compound & space group & system & theory & result & measured \\
\hline
Sc2AsTe & #194 & - & DFT (PBEsol) & D(E) averaged from about 0.2 eV below to about 0.2 eV above E_F 0.524 states/eV per atom; modulus of rigidity (Hill average) 53.42 GPa; polycrystalline Young's modulus (Hill) 131.8 GPa; C11 137.8 GPa; C12 47.60 GPa; C13 57.73 GPa & - \\
ordered Cd0.4Zn0.6S0.4Te0.6 & #160 & - & DFT (PBEsol) & V/N 26.6 Å^3/atom & - \\
Zn2GaPN4 & #82 & - & MACE-MPA-0 (machine-learned potential) & modulus of rigidity (Hill average) 87.89 GPa; polycrystalline Young's modulus (Hill) 222.7 GPa; C11 243.8 GPa; C12 122.0 GPa; C13 129.7 GPa; C33 192.6 GPa & - \\
ordered In0.75Al0.125Ga0.125As & #38 & - & MACE-MPA-0 (machine-learned potential) & Θ_D (elastic) 234.8 K & - \\
Zr5Zn2Al & #139 & - & HSE06 hybrid DFT & computed E_gap 0.00 eV & - \\
LaAuSeSO8 & P3m1 & - & r2SCAN meta-GGA & V/N 16.0 Å^3/atom & - \\
Sc2ZrPd & #123 & - & DFT (PBEsol) & formation energy -0.44 eV per atom & - \\
Hf2TlC MAX phase & - & - & HSE12s & computed E_gap 0.00 eV & - \\
YTiCl6 & #225 & - & DFT (PBEsol) & net magnetization 0.12 μB per atom & - \\
tetragonal YOF & #129 & - & r2SCAN meta-GGA & V/N 13.3 Å^3/atom & YOF (R-3m): volume 13.10 Å³/atom (diffraction) \\
alpha-NiMoO4 & #12 & - & HSE06 hybrid DFT & unit-cell edge length a 9.600 angstrom; lattice parameter b 8.785 angstrom; c 7.629 angstrom; mass density 4.941 g cm⁻³; mean distance to the closest neighbouring atom 1.818 angstrom; cell angle beta (conventional cell) 114.0 ° & a = 9.592, b = 8.755, c = 7.655 Å (powder, X-ray diffraction, on the paper's own axes) \\
Zr2TiPt4Si4 & Immm & +2.4% uniaxial strain along [010] & r2SCAN+SOC & computed E_gap 0.00 eV & - \\
CaHgAs & #186 & fixed CaAuAs cell & DFT (PBEsol) & mean distance to the closest neighbouring atom 2.761 angstrom; mean distance between the mercury site and the 3 closest atoms 2.682 angstrom & - \\
ordered Mg0.25Hg0.75S & #160 & (11-20) biaxial strain, ε = +3% & GAM & energy relative to the unstrained structure 11.16 meV/atom; average of the two in-plane principal stresses (tension taken as positive) 2.288 GPa & - \\
CaIrO3 & P6322 & at 6 GPa & mBEEF & D(E) averaged from about 0.2 eV below to about 0.2 eV above E_F 0.530 states/eV per atom & - \\
HfTaC2 & R-3m & -2% biaxial strain in the (10-10) plane & r2SCAN meta-GGA & strain component in the direction normal to (10-10) 1.128 % & - \\